First-principles data

Ag1 As1 In2 Te2 in I4̄m2 | DFT-HSE06 | theoretical least direct gap: 0.47 eV | theoretical band gap with spin-orbit coupling: 0.27 eV
barium lanthanum zinc oxide BaLa₂ZnO₅ in I4/mcm | DFT-HSE06 | theoretical least direct gap: 4.94 eV | theoretical band gap with spin-orbit coupling: 4.61 eV | density: 6.76 g/cm³ | energy above competing phases: 11 meV/atom [experiment: optical gap 4.7 eV (roughly, from a Tauc plot for an indirect gap, at an unstated temperature, by diffuse reflectance, on a powder)]
cadmium scandium oxide CdSc₂O₄ in Fd3̄m | DFT-HSE06 | theoretical least direct gap: 4.50 eV | theoretical band gap with spin-orbit coupling: 4.49 eV
thortveitite-type dicalcium diarsenate | DFT-HSE06 | theoretical least direct gap: 5.75 eV
PF₅ (pentafluorophosphorane) in P6₃/mmc | DFT-HSE06 | theoretical least direct gap: 10.11 eV
silver indium gallium sulfide Ag₂InGaS₄ in I4̄ | DFT-HSE06 | theoretical least direct gap: 1.83 eV
YbO (ytterbium(II) oxide) in Fm3̄m | DFT-HSE06 | theoretical least direct gap: 0.67 eV [experiment: YbO (Fm-3m): band gap 0.25 eV (film, optical absorption)]
potassium scandium sulfide KScS₂ in R3̄m | DFT-HSE06 | theoretical least direct gap: 3.72 eV
RbAsCl4 in P21/c | DFT-HSE06 | theoretical least direct gap: 4.60 eV
As4 Cd1 In2 Si1 in I4̄2m | r2SCAN+rVV10 | theoretical least direct gap: 0.66 eV
Be2Sn2SbP3 in C2 | DFT-HSE06 | theoretical least direct gap: 1.13 eV | theoretical band gap with spin-orbit coupling: 0.93 eV
O5 Si1 V2 in I4₁/amd | DFT-HSE06 | theoretical least direct gap: 3.08 eV
CdAlBiTe in Pmn21 | DFT-HSE06 | theoretical least direct gap: 0.78 eV
Cu2 Hg1 Se2 Sn1 Te2 in C2 | DFT-HSE06 | theoretical least direct gap: 0.37 eV | theoretical band gap with spin-orbit coupling: 0.24 eV
Cd1 H1 Sb1 Sr1 in P3m1 | DFT-HSE06 | theoretical least direct gap: 1.99 eV
Se3 Te1 Zn4 in P4̄3m | r2SCAN+rVV10 | theoretical least direct gap: 1.57 eV
barium zinc arsenide Ba₂ZnAs₂ in Ibam | DFT-HSE06 | theoretical least direct gap: 1.36 eV | density: 5.29 g/cm³ | energy above competing phases: -67 meV/atom
CsUVO6 in P21/c | DFT-HSE06 | theoretical least direct gap: 3.90 eV | theoretical band gap with spin-orbit coupling: 3.63 eV
cadmium zinc telluride Cd₂ZnTe₃ in Cc | DFT-HSE06 | theoretical least direct gap: 1.76 eV
calcium bismuth telluride CaBi₂Te₄ in R3̄m | HSE06+D3 | theoretical least direct gap: 1.09 eV | theoretical band gap with spin-orbit coupling: 0.12 eV | density: 7.14 g/cm³ | energy above competing phases: 28 meV/atom
magnesium zinc sulfide MgZn₃S₄ in P4̄3m | DFT-HSE06 | theoretical least direct gap: 3.57 eV [experiment: Zn0.75Mg0.25S (alloy, P63mc): band gap 3.95 eV (film, 300 K, optical transmission)]
Cs2 P2 Si1 in Ibam | DFT-HSE06 | theoretical least direct gap: 2.46 eV | theoretical band gap with spin-orbit coupling: 2.03 eV | density: 3.52 g/cm³ | energy above competing phases: -135 meV/atom
As4 Ga2 Si1 Zn1 in I4̄2m | DFT-r2SCAN | theoretical least direct gap: 1.28 eV
Sr2La2O5 in Cmcm | DFT-HSE06 | theoretical least direct gap: 4.58 eV | theoretical band gap with spin-orbit coupling: 4.48 eV